Calculated properties

monoclinic Y3In2Ga2 intermetallic (C2/m, #12) | r²SCAN | magnetization 0.032 T | degree of spin polarisation at the Fermi energy -16 %
orthorhombic GeLi2O4Zn (Pmn21, #31) | r²SCAN | conduction-band density-of-states effective mass 0.40 m_0 | 300 K effective density of conduction-band states NC 6.3e+18 cm⁻³ | energy separation between the two lowest conduction bands 2.92 eV | effective mass of a hole (m*h) 4.6 m_0 | DOS effective mass m*_DOS (holes) 7.1 m_0 | VB effective density of states at room temperature 4.7e+20 cm⁻³
triclinic Ag2Al3 intermetallic (P-1, #2) | r²SCAN | small-sphere absorption in water over the 400–700 nm range 9.8 μm²/μm³ | small-sphere absorption in water over the 700–1350 nm range 1.7 μm²/μm³
Tl2ThAs2O6 (C2/m) | HSE06 | calculated Eg (direct) 3.62 eV | calculated band gap with SOC 3.27 eV | calculated minimum direct band gap with spin-orbit coupling 3.45 eV
monoclinic ScPaBr6 (scandium protactinium bromide) (C2/m, #12) | r²SCAN+rVV10 shifted to the HSE06 gap | long-wavelength limit of the optical refractive index n∞ 2.61 | ε∞ 6.83 | n(589 nm) 1.49 | birefringence Δn at long wavelengths 1.568 | birefringence at a wavelength of 589 nm 1.357 | photon energy hν at the 1 per micron onset of direct absorption 1.11 eV
orthorhombic SrNiZr2N4 (strontium nickel zirconium nitride) (Cmcm, #63) | r²SCAN | elastic stiffness constant C11 368 GPa | elastic stiffness constant C12 90.0 GPa | elastic stiffness constant C13 79.3 GPa | elastic stiffness constant C22 337 GPa | elastic stiffness constant C23 100 GPa | elastic stiffness constant C33 324 GPa
LaBi3O4Cl4 (Amm2) | r²SCAN shifted to the HSE06 gap | RI at 589 nm (along a) 2.35 | refractive index n along [010] at λ = 589 nm 2.35 | nc(589 nm) 2.21
orthorhombic CoO3Tm | r²SCAN+U | cell volume per atom 10 A^3/atom; vs expt.: volume = 10.13 Å³/atom (diffraction)
orthorhombic ScNb3C4 (scandium niobium carbide) (Cmmm, #65) | r²SCAN | average net Bader charge per Sc atom 1.71 e | average net Bader charge per Nb atom 1.88 e | average net Bader charge per C atom -1.84 e
tetragonal Ca5RhAu4 intermetallic (P4/mmm, #123) | r²SCAN | Vzz(Rh) 1.54 ×10²¹ V/m² | Rh quadrupolar asymmetry parameter ηQ 0.00
V3F10 (Pmma) | r²SCAN+U | plasma frequency ωp 1.08 eV | Fermi-surface rms average of vF 1.51 ×10⁵ m/s | ρ0 × λ 67.2 ×10⁻¹⁶ Ω m² | minimum unscreened plasma frequency 0.18 eV | largest principal value of ωp 1.60 eV | figure of merit ρλ along the optimal transport axis 31.7 ×10⁻¹⁶ Ω m²
Sc4PtZnGa2 (R-3m) | r²SCAN | number of 3d electrons per scandium atom in filled states 1.9 | normalized first moment of the occupied Sc 3d projected density of states about EF -2.21 eV | number of 5d electrons per platinum atom in filled states 9.0 | normalized first moment of the occupied Pt 5d projected density of states about EF -3.87 eV | number of 3d electrons per zinc atom in filled states 9.9 | normalized first moment of the occupied Zn 3d projected density of states about EF -7.52 eV
monoclinic O12P4Ti (C2/c, #15) | r²SCAN | elastic stiffness constant C11 108 GPa | elastic stiffness constant C12 19.8 GPa | elastic stiffness constant C13 2.6 GPa | elastic stiffness constant C22 69.7 GPa | elastic stiffness constant C23 6.3 GPa | elastic stiffness constant C33 51.0 GPa
tetragonal ordered Ba0.5Sr0.5Te (P4/mmm, #123) | r²SCAN+rVV10 | electron effective mass in the ab plane 0.34 m_0 | electron effective mass along the c axis 0.46 m_0
Hg3MoTe2F6 (C2/m) | r²SCAN+U+rVV10 | local magnetic moment on Mo 1.09 μB
tetragonal ZrTi2InB (zirconium titanium indium boride) (P4/mmm, #123) | r²SCAN | imaginary part of the interband dielectric function at 3 eV 18 | imaginary part of the interband dielectric function at 5 eV 13